Computed values

Task: estimate the PET-OMAD-S+D3(BJ) (machine-learned potential) result for SnSe2 [Ibam].
Answer: V/N 28.3 Å3/atom
In experiments on SnSe2 (P-3m1), the volume is 25.73 Å³/atom (diffraction).